First-principles data

## tetragonal Hf2SiGeO8 (I-4m2)
SevenNet-0 (machine-learned potential) results
remark: without LO-TO splitting
top zone-centre optical mode: 937 1/cm

## tetragonal InRuSc2 (P4/mmm), P = 3 GPa
HSE06 hybrid DFT results
remark: without LO-TO splitting
top zone-centre optical mode: 320 1/cm

## MgAg2Cu (I4/mmm), -1.2% biaxial strain in the (110) plane
EAM (force field) results
remark: without LO-TO splitting
top zone-centre optical mode: 326 1/cm

## rhombohedral CaB2GeO6 (R-3)
B3LYP results
remark: without LO-TO splitting
top zone-centre optical mode: 1239 1/cm

## orthorhombic CSe (Pnma), P = 1.5 GPa
vdW-DF2 results
remark: without LO-TO splitting
top zone-centre optical mode: 985 1/cm

## rhombohedral aluminum nitride (R3m), P = 7.5 GPa
r2SCAN meta-GGA results
remark: without LO-TO splitting
top zone-centre optical mode: 906 1/cm
lab value: AlN (F-43m): highest zone-centre phonon 646 cm⁻¹ (film, infrared spectroscopic ellipsometry)

## orthorhombic MoHfGe (Pnma), +4.5% (100) biaxial strain
SevenNet-l3i5 (machine-learned potential) results
remark: without LO-TO splitting
top zone-centre optical mode: 253 1/cm

## tetragonal TiWTa4 (P4/mmm)
DFT (PBEsol) results
remark: without LO-TO splitting
top zone-centre optical mode: 213 1/cm